First-principles data

| formula | space group | case | method | result | measured |
|---|---|---|---|---|---|
| scandium fluoride | Pnma, orthorhombic | temperature: 300 | Boltzmann equation in PBEsol | mean lattice thermal conductivity at 300 K by the Boltzmann equation in PBEsol 3.07 W/(m K); lattice thermal conductivity in its worst direction at 300 K by the Boltzmann equation in PBEsol 2.40 W/(m K); ratio of the best direction's lattice thermal conductivity to the worst's at 300 K by the Boltzmann equation in PBEsol 1.65; mean width of the phonons, as a share of their frequency, at 300 K by the Boltzmann equation in PBEsol 4.9 %; share of the lattice thermal conductivity that is tunnelling between modes at 300 K by the Boltzmann equation in PBEsol 27 % | ScF3 (Pm-3m): thermal conductivity 9.6 W/(m K) (single crystal, 300 K, absolute steady-state axial heat flow) |
| rutile-type ZrO2 | P42/mnm | temperature: 300 | Boltzmann equation in PBEsol | mean lattice thermal conductivity at 300 K by the Boltzmann equation in PBEsol 16.99 W/(m K) | ZrO2 (cubic, Fm-3m): thermal conductivity 2 W/(m K) (ceramic) |
| strontium fluoroberyllate | P2$_1$/c, monoclinic | temperature: 300 | Boltzmann equation in PBEsol | mean lattice thermal conductivity at 300 K by the Boltzmann equation in PBEsol 1.45 W/(m K); lattice thermal conductivity in its worst direction at 300 K by the Boltzmann equation in PBEsol 1.33 W/(m K); ratio of the best direction's lattice thermal conductivity to the worst's at 300 K by the Boltzmann equation in PBEsol 1.20; mean width of the phonons, as a share of their frequency, at 300 K by the Boltzmann equation in PBEsol 4.8 %; share of the lattice thermal conductivity that is tunnelling between modes at 300 K by the Boltzmann equation in PBEsol 30 % | - |
| CaNb2O6 | Pbcn | temperature: 300 | Boltzmann equation in PBEsol | mean lattice thermal conductivity at 300 K by the Boltzmann equation in PBEsol 3.37 W/(m K); lattice thermal conductivity in its worst direction at 300 K by the Boltzmann equation in PBEsol 2.55 W/(m K); ratio of the best direction's lattice thermal conductivity to the worst's at 300 K by the Boltzmann equation in PBEsol 1.93; mean width of the phonons, as a share of their frequency, at 300 K by the Boltzmann equation in PBEsol 2.3 %; share of the lattice thermal conductivity that is tunnelling between modes at 300 K by the Boltzmann equation in PBEsol 17 % | - |
| BaN$_4$Sr$_2$U | Fmm2, orthorhombic | - | Boltzmann equation in PBEsol | mean lattice thermal conductivity at 300 K by the Boltzmann equation in PBEsol 2.40 W/(m K) | - |
| Li2UO4 | C2/m | temperature: 300 | Boltzmann equation in PBEsol | mean lattice thermal conductivity at 300 K by the Boltzmann equation in PBEsol 11.49 W/(m K) | - |
| NaO$_2$Rh | P6$_3$/mmc, hexagonal | temperature: 300 | Boltzmann equation in PBEsol | mean lattice thermal conductivity at 300 K by the Boltzmann equation in PBEsol 29.74 W/(m K) | - |
| AlNaS$_6$Si$_2$ | Cc, monoclinic | temperature: 300 | Boltzmann equation in PBEsol | mean lattice thermal conductivity at 300 K by the Boltzmann equation in PBEsol 0.86 W/(m K); lattice thermal conductivity in its worst direction at 300 K by the Boltzmann equation in PBEsol 0.56 W/(m K); ratio of the best direction's lattice thermal conductivity to the worst's at 300 K by the Boltzmann equation in PBEsol 2.20; mean width of the phonons, as a share of their frequency, at 300 K by the Boltzmann equation in PBEsol 6.5 %; share of the lattice thermal conductivity that is tunnelling between modes at 300 K by the Boltzmann equation in PBEsol 38 % | - |
| 2H-LiS$_2$Ta | P6$_3$/mmc, hexagonal | temperature: 300 | Boltzmann equation in PBEsol | mean lattice thermal conductivity at 300 K by the Boltzmann equation in PBEsol 13.82 W/(m K) | - |
| lanthanum oxyselenide | P$\bar{3}$m1, trigonal | - | Boltzmann equation in PBEsol | mean lattice thermal conductivity at 300 K by the Boltzmann equation in PBEsol 10.26 W/(m K) | - |
| Cu$_2$LiSe$_4$V | P$\bar{4}$2m, tetragonal | - | Boltzmann equation in PBEsol | mean lattice thermal conductivity at 300 K by the Boltzmann equation in PBEsol 5.68 W/(m K) | - |
| sodium cuprate(III) | Pnma, orthorhombic | temperature: 300 | Boltzmann equation in PBEsol | mean lattice thermal conductivity at 300 K by the Boltzmann equation in PBEsol 10.50 W/(m K) | - |
| CeO$_4$S$_2$Th$_2$ | I4/mmm, tetragonal | temperature: 300 | Boltzmann equation in PBEsol | mean lattice thermal conductivity at 300 K by the Boltzmann equation in PBEsol 10.09 W/(m K) | - |
| Cs$_2$LiPS$_4$ | C2/c, monoclinic | temperature: 300 | Boltzmann equation in PBEsol | mean lattice thermal conductivity at 300 K by the Boltzmann equation in PBEsol 0.51 W/(m K); lattice thermal conductivity in its worst direction at 300 K by the Boltzmann equation in PBEsol 0.37 W/(m K); ratio of the best direction's lattice thermal conductivity to the worst's at 300 K by the Boltzmann equation in PBEsol 1.77; mean width of the phonons, as a share of their frequency, at 300 K by the Boltzmann equation in PBEsol 5.9 %; share of the lattice thermal conductivity that is tunnelling between modes at 300 K by the Boltzmann equation in PBEsol 22 % | - |
| NaRhSSe | P3m1, trigonal | temperature: 300 | Boltzmann equation in PBEsol | mean lattice thermal conductivity at 300 K by the Boltzmann equation in PBEsol 8.62 W/(m K) | - |
| Na2Be2AsP | P-6m2 | temperature: 300 | Boltzmann equation in PBEsol | mean lattice thermal conductivity at 300 K by the Boltzmann equation in PBEsol 9.15 W/(m K); lattice thermal conductivity in its worst direction at 300 K by the Boltzmann equation in PBEsol 1.84 W/(m K); ratio of the best direction's lattice thermal conductivity to the worst's at 300 K by the Boltzmann equation in PBEsol 6.98; mean width of the phonons, as a share of their frequency, at 300 K by the Boltzmann equation in PBEsol 1.5 %; share of the lattice thermal conductivity that is tunnelling between modes at 300 K by the Boltzmann equation in PBEsol 1 % | - |